MACE-MPA-0+D3(BJ) (machine-learned potential) gives AlIn₅WO₁₂ (P1) a volume per atom of 12.1 Å3/atom.
PBEsol gives InScO₃ (P3m1) a volume per atom of 11.6 Å3/atom.
SCAN gives PtAu (P4/mmm) a volume per atom of 15.9 Å3/atom.
PBE gives TiInO₃ (R3c) a volume per atom of 11.8 Å3/atom.
PBEsol predicts that Ta4BC (I422) has a volume per atom of 13.0 Å3/atom.
PET-MAD-S 1.6 (machine-learned potential) gives Al₂CS (R3m) a volume per atom of 15.3 Å3/atom.
PBE+D3(BJ) predicts that Al₄B₄N₄AsP₃ (P6̄m2) has a volume per atom of 14.3 Å3/atom.
MACE-MPA-0 (machine-learned potential) gives alpha-Ga₂O₃ a volume per atom of 10.0 Å3/atom. In the lab, Ga2O3 (C2/m) shows a volume of 10.44 Å³/atom (273 K, diffraction).
PET-OMat-S (machine-learned potential) predicts that Hf2NiPtGe2 (P-4m2) has a volume per atom of 18.2 Å3/atom.
PBE gives WAlSb (Fmm2) a volume per atom of 17.4 Å3/atom.
EAM (force field) predicts that L21-TiNi₂Al has a volume per atom of 13.9 Å3/atom.
PBEsol gives Ag₂CuSn (Pmn2₁) a volume per atom of 16.8 Å3/atom.